First-principles data

* CaAs2O6 [P-31m]: MACE-MPA-0+D3(BJ) (machine-learned potential) mean atomic volume 11.7 Å3/atom
* Sn5GeC6 [P31m]: PBEsol mean atomic volume 15.2 Å3/atom
* ordered CoGe0.25Si0.75 [Pm]: PBEsol mean atomic volume 11.6 Å3/atom
* ScNbSi4 [F222]: PET-OMat-S (machine-learned potential) mean atomic volume 15.5 Å3/atom
* SnGeSb2Se5 [Cm]: PBE mean atomic volume 28.6 Å3/atom
* Ca3WO6 [P21/c]: MACE-MPA-0 (machine-learned potential) mean atomic volume 13.4 Å3/atom [lab value: volume = 12.91 Å³/atom (diffraction)]
* Pd2AuAgCu2Sn2 [Pm]: PET-OMAD-S (machine-learned potential) mean atomic volume 16.0 Å3/atom
* Sc3CoC4 [Immm]: PET-OMat-S (machine-learned potential) mean atomic volume 11.1 Å3/atom [lab value: volume = 11.11 Å³/atom (293 K, diffraction)]